Computed values

compound, space group, case, method, remark, result, observed
SrLaNi8B2, "P6/mmm, hexagonal", point defect C_i, r2SCAN, -, C binding energy (one added atom) -0.54 eV; change in cell volume induced by one extra carbon atom 9.6 Å3; difference in total cell magnetic moment (with minus without one interstitial C atom) 0.00 μB, -
Mo7SeF48, "Im-3m, cubic", (3 1 0) surface, r²SCAN+rVV10, perhaps lowered by a distortion, surface energy 0.02 J/m², -
Pu2Ir3Ga, R-3m, -, "r²SCAN, from the Fermi surface", -, average plasma frequency 3.09 eV, -
La3As2Se, "Immm, orthorhombic", -, r²SCAN+rVV10, -, elongation ratio of the Wulff shape 1.01; flatness of the crystal's equilibrium form 1; percentage of total facet area from the dominant form in the equilibrium morphology 64 %; average surface energy γ_avg of the Wulff particle 0.786 J/m²; ΔEf (5 nm particle) -1.828 eV/atom; sphericity Ψ of the equilibrium particle shape 0.81, -
Pt3Ge4, "R-3m, rhombohedral", -, r2SCAN, -, heat of formation -0.37 eV/atom, -
Ti3AlN, "Pm-3m, cubic", compare: structure, RPBE, -, GGA-RPBE atomic volume 14.35 A^3/atom; E_form (GGA-RPBE) -0.864 eV/atom, -
Ti2WPd, "P4/mmm, tetragonal", -, r2SCAN, -, crystal density 10.20 g/cm^3; decomposition energy ΔEd (compound minus competing phases) -1 meV atom⁻¹; E_coh per atom 5.71 eV/atom; DOS at the Fermi level 0.63 per eV per atom, -
ordered CdTe0.5Se0.5, "P-4m2, tetragonal", point defect Ge_Te, "the study of a defect (r²SCAN+rVV10, along one configuration coordinate)", -, defect luminescence FWHM at 300 K 0.29 eV; total Huang-Rhys (HR) factor of the defect centre 20.1, -
ordered Mg0.5Cd0.5O, "R-3m, rhombohedral", (10-14) surface, r²SCAN+rVV10, -, ionization potential (IP) 5.16 eV, -
LN-type ZnTiO3, -, -, HSEsol, -, computed bandgap 4.61 eV, ZnTiO3 (R-3): band gap 3.1 eV
Ag2HgGeS4, Pc, -, r2SCAN, -, high-frequency dielectric constant ε∞ (r2SCAN) 7.34, -
Ta63MoN64, "I4/mmm, tetragonal", -, r2SCAN, the magnetic order is undecided, maximum atomic magnetic moment μ_max 1.12 μB; spontaneous magnetization 0.02 T; Fermi-level spin polarization magnitude 5 %, -
Y6Ga3O2, "I4/mmm, tetragonal", -, r²SCAN+rVV10, -, magnetic moment 0.00 μ_B/atom, -
VOCl, "Pmmn, orthorhombic", -, r2SCAN, -, computed bandgap 0.90 eV, band gap 2.0 eV (bulk)
Sc7As3, "I4/mcm, tetragonal", -, r2SCAN, -, rigidity modulus 45 GPa; modulus of elasticity 115 GPa, -
Dy2PbN, "P63/mmc, hexagonal", -, r2SCAN, -, minimum anti-site pair energy 4.46 eV, -
MgSnP2, I-42d, -, "the study of doping limits (r²SCAN, against HSE06's band edges)", -, "n-type Fermi-level pinning position below the conduction band edge 0.18 eV; p-type pinning energy relative to the VBM 0.65 eV; lower of the two doping limits, each measured into the gap from its band edge 0.18 eV", -
CaMg2F6, P42/mnm, -, r2SCAN, -, heat of formation -3.92 eV/atom, -
VO, "Pmmn, orthorhombic", "double counting: following, kelvin: 600", "r²SCAN+DMFT at 600 K, paramagnetic", -, "Eg (DMFT, paramagnetic) 2.5 eV; largest long-lived local moment of the paramagnet along a single axis from dynamical mean-field theory 2.86 μB; largest equal-time local moment along one axis in DMFT 2.94 μB", -
Y8C3O2, "C2/m, monoclinic", (3 1 0) surface, r2SCAN, -, surface energy 1.17 J/m², -
CaFe2O4-type BaLa2O4, -, -, r2SCAN, -, heat of formation -3.43 eV/atom, -
NaCl-type GaTe, -, -, r2SCAN, -, incompressibility 54 GPa, GaTe (C2/m): bulk modulus 30 GPa (lattice constants under pressure)
AlSb, "F-43m, cubic", -, HSE06+D3, -, heat of formation -0.18 eV/atom, "formation enthalpy -50.2 kJ/mol (zincblende, 300 K)"
MnCr2O4, "Fd-3m, cubic", (1 0 0) surface, r2SCAN, "on (100), next to Cr", "Ea(H2* dissociation, r2SCAN) 2.64 eV; H2 dissociation barrier starting from the gas-phase molecule at the r2SCAN level 2.47 eV; E_ads(dissociated H2, adjacent fragments, r2SCAN) 2.10 eV; transition-state energy ETS for dissociative adsorption of H2 (r²SCAN) 2.47 eV", -
NaAu2Zn3, "P6/mmm, hexagonal", -, r2SCAN, -, heat of formation -0.27 eV/atom, -
GdCuZn2, "Pnma, orthorhombic", -, r²SCAN+rVV10, -, heat of formation -0.29 eV/atom, -
LaI4, "P-1, triclinic", -, HSE06, -, computed bandgap 2.36 eV, -
Li5Ni3Mn2O10, "P-1, triclinic", -, r²SCAN+U, -, rigidity modulus 91 GPa; modulus of elasticity 225 GPa, -
BaPd3Sb, "Imma, orthorhombic", -, r²SCAN+rVV10, -, heat of formation -0.68 eV/atom, -
ordered Hf0.5Zr0.5O2, "P21/c, monoclinic", -, HSE06, -, computed bandgap 5.37 eV, -
Ag7AuAl8O16, "P-6m2, hexagonal", -, HSE06, -, heat of formation -2.02 eV/atom, -
Zn26SnS27, "F-43m, cubic", -, r²SCANh, -, heat of formation -0.97 eV/atom, -